Calculated properties

Crystal	Symmetry	System	Theory	Remark	Result	experiment
ordered Hf$_{0.5}$Zr$_{0.5}$N	P6$_{3}$/mmc, hexagonal	-	DFT (PBEsol)	-	volume 11.6 A^3/atom	-
Ag2ZnSiS2Se2	Fmm2	-	DFT (PBEsol)	-	minimum optical phonon frequency ω$_{min}$ at the Γ point (imaginary modes negative) 40.75 cm⁻¹	-
TiNbGaC	P-6m2	-	HSE06 hybrid DFT	-	average DOS within approximately ±0.2 eV of the Fermi level 0.243 states/eV per atom	-
ZrSn$_{2}$S$_{4}$Se$_{2}$	Cm, monoclinic	(010)-plane biaxial strain: +0.75%	HSE06+D3(BJ)	-	calculated electronic band gap 1.00 eV	-
MoNi$_{2}$	P6/mmm, hexagonal	-	HSE06 hybrid DFT	-	calculated electronic band gap 0.00 eV	-
ZrAuAl	P6$_{3}$/mmc, hexagonal	+1.5% uniaxial strain parallel to [11$\bar{2}$0]	PET-OMAD-S (machine-learned potential)	-	minimum optical phonon frequency ω$_{min}$ at the Γ point (imaginary modes negative) -41.63 cm⁻¹	-
CsRbPdH$_{4}$	Pmmm, orthorhombic	-	HSE06 hybrid DFT	-	minimum optical phonon frequency ω$_{min}$ at the Γ point (imaginary modes negative) 48.27 cm⁻¹	-
SiGe$_{4}$C	P3m1, trigonal	-	HSE06 hybrid DFT	-	B$_{0}$ 93 GPa	-
PdBi$_{2}$	Cmce, orthorhombic	-	r2SCAN meta-GGA	-	volume 25.8 A^3/atom	PdBi2 (I4/mmm): volume = 24.46 Å³/atom (diffraction)
Ba$_{2}$CaZnO$_{4}$	Cmmm, orthorhombic	-	r2SCAN meta-GGA	-	average bond length from Ba to its 6 closest atoms 2.670 Å	-
GaSiO3	P-31m	+0.75% shear strain between [0001] and [11-20]	r²SCAN+D4	-	minimum optical phonon frequency ω$_{min}$ at the Γ point (imaginary modes negative) 190.5 cm⁻¹; relative permittivity ε$_{r}$ (electronic contribution, averaged over directions) 3.293; polarization-averaged long-wavelength refractive index 1.815	-
Ga$_{2}$Al$_{2}$N$_{3}$P	Cmm2, orthorhombic	(001)-plane biaxial strain: +1.5%	PET-MAD-S 1.6 (machine-learned potential)	without LO-TO splitting	top zone-centre optical mode 619 cm⁻¹	-
CuAu-ordered Ga2AsP	P-4m2	-	RPA@r²SCAN	-	mixing enthalpy with respect to F$\bar{4}$3m GaP and F$\bar{4}$3m GaAs 9.662 meV atom⁻¹	-
CdZnSc4O8	F-43m	-	rSCAN	doubtful: it includes the strain energy of another functional's geometry	formation energy from the elements -3.18 eV/atom	-
CaCuGa$_{3}$	F222, orthorhombic	-	PET-MAD-S 1.6 (machine-learned potential)	-	frequency of the highest optical mode at Γ in the computed cell 251.2 cm⁻¹	-
ZnNiO$_{2}$	Pmmm, orthorhombic	-	DFT (PBEsol)	doubtful	hole eff. mass (directional harmonic avg.) 1.479 m₀	-
NbGeAs	I4mm	-	HSE06 hybrid DFT	-	formation energy from the elements -0.44 eV/atom	-
cubic Ni3AgN	Pm-3m, no. 221	(001) biaxial strain, ε = -1.5%	DFT (PBEsol)	without LO-TO splitting	top zone-centre optical mode 573 cm⁻¹	-
Hf$_{3}$ZrTi$_{2}$Au$_{3}$Cu$_{3}$	Cmm2, orthorhombic	-	r2SCAN meta-GGA	-	volume 17.3 A^3/atom	-
ordered Sr$_{0.5}$Ca$_{0.5}$SnO$_{3}$	Amm2, orthorhombic	-	PBEsol+D3(BJ)	-	calculated electronic band gap 2.56 eV	-
LaSc2F3At6	Cm	-	HSE06+D3(BJ)	-	minimum optical phonon frequency ω$_{min}$ at the Γ point (imaginary modes negative) 49.46 cm⁻¹	-
IrRh$_{3}$	P4/mmm, tetragonal	-	r2SCAN meta-GGA	-	ab-plane electron-phonon resistivity at room temperature 5.757 uOhm cm; ρ$_{ph}$(300 K) along c 5.929 uOhm cm; electron-phonon mass enhancement parameter λ 0.401; electronic mean free path at room temperature 7.330 nm	-
NbPd$_{4}$	I4/m, tetragonal	(001)-plane biaxial strain: -1%	PET-OMat-S (machine-learned potential)	without LO-TO splitting	top zone-centre optical mode 194 cm⁻¹	-
MgP$_{2}$O$_{6}$	C2/m, monoclinic	-	r²SCAN+D3(BJ)	-	volume 11.0 A^3/atom	-